With PET-OMat-S (machine-learned potential), we obtain for NiMo (space group P4/mmm) a formation energy from the elements of 0.01 eV/atom.
With DFT-HSE06, we obtain for CuCd2InSe4 (space group Cm) a computed band-gap energy of 0.72 eV. In experiments on CuCd2InSe4 (alloy, F-43m), the band gap is 1.05 eV.